Calculated properties

At the PET-OMAD-S (machine-learned potential) level, PtHfGe2 [Pmn21, No. 31] shows an E_form of -0.5 eV/atom.
According to PBEsol, Li3NaCs4Si2O8 [P1, No. 1] (remark: doubtful: it includes the strain energy of another functional's geometry) has an E_form of -2.3 eV/atom.
At the PBE level, AlInSc2O6 [R3, No. 146] shows an E_form of -2.8 eV/atom.
According to MACE-MPA-0 (machine-learned potential), NiPtV [Pmmm, No. 47] has an E_form of -0.4 eV/atom.
At the PBE+D3 level, Sb2O3 [P21/c, No. 14] (remark: doubtful: it includes the strain energy of another functional's geometry) shows an E_form of -1.4 eV/atom. When Sb4O6 (phase not stated) is measured, the formation enthalpy is -344 kcal/mol (298 K).
At the PBEsol level, CuAgS [Cmcm, No. 63] shows an E_form of -0.1 eV/atom.
According to PET-MAD-S 1.6 (machine-learned potential), c-BAs has an E_form of -0.1 eV/atom.
At the SCAN level, Pb3ZrHfSnO9 [Pm] (remark: doubtful: it includes the strain energy of another functional's geometry) shows an E_form of -2.4 eV/atom.
According to PET-MAD-S 1.6+D3(BJ) (machine-learned potential), AlGa3In3YN8 [Pm, No. 6] has an E_form of -0.7 eV/atom.
At the PET-OMat-S+D3(BJ) (machine-learned potential) level, a two-dimensional crystal of PtSnTiSe6 [Cm, No. 8] (1-layer slab) shows an E_form of -0.5 eV/atom.
At the PBEsol level, Cr2Mo2CN3 [P3m1, No. 156] shows an E_form of -0.6 eV/atom.
According to PBEsol, ordered CdAs0.5P1.5 [C2, No. 5] has an E_form of -0.1 eV/atom.
According to PBEsol, ordered Hf0.4Zr0.6N [R-3m, No. 166] has an E_form of -2.0 eV/atom.
According to LDA, H4CdZnO4 [P2/m, No. 10] (remark: doubtful: it includes the strain energy of another functional's geometry) has an E_form of -1.3 eV/atom.
At the MACE-MPA-0 (machine-learned potential) level, C14 Os2Y shows an E_form of -0.3 eV/atom. As measured, it has a formation enthalpy of -74.4 kJ/mol, or -0.257 eV/atom (powder, direct synthesis calorimetry at 1473 K).
According to PET-OMat-S (machine-learned potential), ZnNiCaP2 [I-4m2, No. 119] has an E_form of -0.6 eV/atom.
According to LDA, epsilon-Ti2N [P42/mnm, No. 136] (remark: doubtful: it includes the strain energy of another functional's geometry) has an E_form of -1.8 eV/atom. In the lab, it shows a formation enthalpy of -397.4 kJ/mol (handbook value quoted as experimental).
At the r2SCAN level, GaLuB4 [Cmmm, No. 65] shows an E_form of -0.3 eV/atom.
According to r2SCAN, NbAlO4 [Pbcn, No. 60] has an E_form of -3.1 eV/atom.
According to SevenNet-0 (machine-learned potential), Zr2NbHf2N5 [C2/m, No. 12] has an E_form of -1.6 eV/atom.
According to optB88-vdW, C49-TiSi2 (remark: doubtful: it includes the strain energy of another functional's geometry) has an E_form of -0.4 eV/atom. As measured, TiSi2 (Fddd) has a formation enthalpy of -170 kJ/mol (give or take 0.029, by high-temperature calorimetry).
According to PBEsol, NiTi3Si4 [Pmc21, No. 26] (remark: doubtful: it includes the strain energy of another functional's geometry) has an E_form of -0.6 eV/atom.
According to SevenNet-l3i5 (machine-learned potential), Al6YLa [P-6m2, No. 187] has an E_form of -0.5 eV/atom.
At the PBEsol level, HfZr5C2N4 [Pm] shows an E_form of -1.7 eV/atom.
At the PBEsol level, GaAl3InSb5 [Cm] shows an E_form of -0.1 eV/atom.
At the PBE+D3(BJ) level, a two-dimensional crystal of As2Se3 [C2/m, No. 12] (1-layer slab) shows an E_form of 0.0 eV/atom.
At the PBEsol level, ordered PbS0.6Se0.4 [R-3m, No. 166] shows an E_form of -0.6 eV/atom.
According to PET-MAD-S 1.6 (machine-learned potential), Hf5C2N3 [R-3m] has an E_form of -1.7 eV/atom.
According to r2SCAN, Pt7NiGeSi7 [Pm, No. 6] has an E_form of -0.6 eV/atom.
At the WC level, HfZrSe4 [C2/m] (remark: doubtful: it includes the strain energy of another functional's geometry) shows an E_form of -1.3 eV/atom.
At the PBEsol level, MnCs2H5F [I4mm, No. 107] shows an E_form of -0.6 eV/atom.
At the PBE+D3(BJ) level, InTe [P63/mmc, No. 194] shows an E_form of -0.3 eV/atom. Measurements on InTe (I4/mcm) find a formation enthalpy of -17.2 kcal/mol (298 K).